Q: What does DFT-PBEsol give for cubic CoFeTaTi (F-43m) (-3% biaxial strain in the (001) plane, other dimensions held)?
A: The mean distance to the nearest neighbour is 2.532 Å, the shortest distance from Ti to its first shell of neighbours is 2.532 Å and the longest distance from Ti to its first shell of neighbours is 2.532 Å.

Q: What does PBEsol+DMFT give for rhombohedral MnIn3Mg2S8 (R-3m)?
A: The largest lasting moment of a d shell in the paramagnet is 4.000 μB and the largest instantaneous moment of a d shell is 4.120 μB.

Q: What does r²SCAN+D3(BJ) give for orthorhombic ZrSe3 (Cmcm) (at 2 GPa)?
A: The lattice constant a is 5.348 Å, the lattice constant b is 18.60 Å, the lattice constant c is 3.728 Å, the density is 5.878 g/cm³, the mean distance to the nearest neighbour is 2.538 Å and the shortest distance from Zr to its first shell of neighbours is 2.722 Å.

Q: What does DFT-HSE06 give for monoclinic Cd2Ge3O8 (C2/m)?
A: The calculated band gap is 3.55 eV.

Q: What does DFT-PBEsol give for Ga2Al2AsSb3 (Fmm2)?
A: The formation energy is -0.16 eV per atom.

Q: What does DFT-r2SCAN give for an isolated sheet of Sb2S3 (-1.6% uniaxial strain along a shortest lattice vector)?
A: The lattice constant a is 3.745 Å, the lattice constant b is 11.49 Å, the mean distance to the nearest neighbour is 2.481 Å, the height between the outermost atoms is 4.779 Å, the shortest distance from S to its first shell of neighbours is 2.426 Å and the longest distance from S to its first shell of neighbours is 2.654 Å.

Task: estimate the PET-OMAD-S (machine-learned potential) result for orthorhombic TlZr5 (Cmmm) (+1.6% biaxial strain in the (010) plane).
Answer: volume 22.2 Å³ per atom

Task: estimate the DFT-HSE06 result for Pb5GeO8 (P-1) (-2% biaxial strain in the (001) plane).
Answer: calculated band gap 3.39 eV

Q: What does DFT-PBEsol give for cubic GaMoF6 (Fm-3m)?
A: The formation energy is -2.37 eV per atom.

Task: estimate the DFT-r2SCAN result for rhombohedral RhRuSr8O12 (R-3).
Answer: density 5.570 g/cm³, mean distance to the nearest neighbour 2.226 Å, lattice constant a 9.743 Å, lattice constant c 11.93 Å and mean distance from the Rh site to its 6 nearest neighbours 2.111 Å

Task: estimate the DFT (LDA) result for Sc2Hf3Fe (P63/mmc) (remark: doubtful: it includes the strain energy of another functional's geometry).
Answer: formation energy 0.02 eV per atom

Task: estimate the DFT-r2SCAN result for rhombohedral Zn8Y3Ca (R3m).
Answer: formation energy -0.36 eV per atom

When unstrained TiH2 (Fm-3m) is measured, the volume is 7.25 Å³/atom (diffraction).
Q: What does LAK give for delta-TiH2 (+2% uniaxial strain along [110])?
A: The volume is 7.3 Å³ per atom.

Q: What does HSEsol give for Ta2Pt (I4/mcm)?
A: The density of states within about 0.2 eV of the Fermi level is 0.472 states/eV per atom.

Task: estimate the WC result for ZrMoSi (I4/mmm).
Answer: volume 16.9 Å³ per atom

Task: estimate the OFR2 result for orthorhombic PbIn3Ru2 (Pmma).
Answer: density of states within about 0.4 eV of the Fermi level 0.591 states/eV per atom

Q: What does r²SCAN+rVV10 give for orthorhombic Sn3GaNb2 (Fdd2) (remark: doubtful: it includes the strain energy of another functional's geometry)?
A: The formation energy is -0.11 eV per atom.

Measurements on CrB2 (P6/mmm) find a volume of 7.82 Å³/atom (diffraction).
Task: estimate the DFT-PBEsol result for AlB2-type CrB2 (P6/mmm).
Answer: volume 7.4 Å³ per atom

Q: What does DFT-HSE06 give for triclinic GaSc2YN4 (P1) (P1 order with 54% unlike pairs)?
A: The energy relative to the Cm order with 54% unlike pairs is 17.51 meV/atom.

Task: estimate the DFT-HSE06 result for rhombohedral Cu4BaP2 (R-3m) (remark: doubtful: it includes the strain energy of another functional's geometry).
Answer: formation energy -0.47 eV per atom

Q: What does DFT-PBEsol give for monoclinic MoCa3O6 (C2/m)?
A: The calculated band gap is 2.34 eV.

Q: What does SevenNet-l3i5 (machine-learned potential) give for orthorhombic Al6NiRh5 (Cmmm)?
A: The formation energy is -1.04 eV per atom.

Task: estimate the PET-OMat-S (machine-learned potential) result for monoclinic V2La2Si3 (C2/m).
Answer: formation energy -0.30 eV per atom

Task: estimate the LC-ωPBE result for triclinic CdKFBrCl (P1).
Answer: calculated band gap 10.04 eV